Calculated properties

crystal & symmetry & case & theory & remark & result & experiment \\
\hline
Ta4WTi2C7 & Cm & -1.6% biaxial strain in the (001) plane & DFT-r2SCAN & - & atomic volume 10.5 Å³/atom & - \\
Sn$_3$SeO$_6$ & P-1, no. 2 & -1.6% isotropic strain within the (001) plane & rev-vdW-DF2 & - & strain energy 2.106 meV atom⁻¹; average of the two in-plane principal stresses (tension taken as positive) -1.160 GPa & - \\
C54 TiSi$_2$ & - & pressurized to 4.5 GPa & DFT-r2SCAN & - & unit-cell parameter a 4.737 Å; b-axis lattice constant 8.143 Å; lattice constant c 8.456 Å; calculated density 4.238 g/cm³; mean nearest-neighbor separation 2.508 Å; minimum first-shell distance around Si 2.500 Å & TiSi2 (Fddd): a = 4.8, b = 8.268, c = 8.552 Å (diffraction, on the paper's own axes); TiSi2 (orthorhombic, Fddd) at ambient pressure: density 4.15 g/cm³ (theoretical density) \\
yttrium scandium indium nitride YSc$_2$InN$_4$ & I-4m2, no. 119 & - & DFT-PBEsol & doubtful & orientationally averaged electronic relative permittivity ε$_r$,∞ 10.63; mean long-wavelength refractive index 3.261 & - \\
tungsten molybdenum telluride WMo$_3$Te$_8$ & P-6m2, no. 187 & uniaxially strained by +2% along [1-100] & rVV10 & - & directional harmonic mean hole mass ⟨1/m$_h$*⟩⁻¹ 1.465 mₑ; strain energy 3.350 meV atom⁻¹; σ (uniaxial, tension positive) 1.990 GPa & - \\
MnSnNAs & P3m1, no. 156 & - & DFT-PBEsol & - & mean density of states in a window of roughly ±0.2 eV centred on E$_F$ 0.451 states/eV per atom; average v$_F$ 2.909 10⁵ m/s; spin polarisation near the Fermi level -15.43 %; maximum site-projected spin moment 2.739 Bohr magnetons & - \\
barium silicide Ba$_3$Si$_2$ & P4$_3$2$_1$2, no. 96 & - & DFT-PBEsol & - & single-crystal elastic constant C13 24.18 GPa; single-crystal elastic constant C33 63.05 GPa; single-crystal elastic constant C44 23.26 GPa; polycrystalline Poisson's ratio ν (Hill average) 0.276; polycrystalline P-wave velocity 3.455 km s⁻¹; transverse acoustic velocity v$_T$ in polycrystalline form 1.921 km s⁻¹ & - \\
magnesium cadmium zinc oxide Mg$_3$CdZn$_2$O$_6$ & Cm, no. 8 & +1% isotropic strain within the (001) plane & DFT-PBEsol & - & calculated lowest direct bandgap 1.387 eV & - \\
TaMo intermetallic & P4/nmm, no. 129 & - & optB88-vdW & doubtful: it includes the strain energy of another functional's geometry & heat of formation -0.14 eV/atom & - \\
In$_2$GaP$_2$Sb & I4mm, no. 107 & - & DFT-PBE & - & calculated density 5.844 g/cm³; mean nearest-neighbor separation 2.653 Å; unit-cell parameter a 4.054 Å; lattice constant c 16.71 Å; average nearest-neighbor distance at the 6-coordinate P site 2.811 Å & - \\
SrZrPd$_2$Bi$_2$ intermetallic & R3m, no. 160 & uniaxially strained by -0.5% along [1-100] & PET-OMAD-S (machine-learned potential) & - & strain energy 0.162 meV atom⁻¹; σ (uniaxial, tension positive) -0.441 GPa & - \\
Hg$_3$SeTe$_2$ & Imm2, no. 44 & - & DFT (LDA) & - & calculated energy gap 0.00 eV & - \\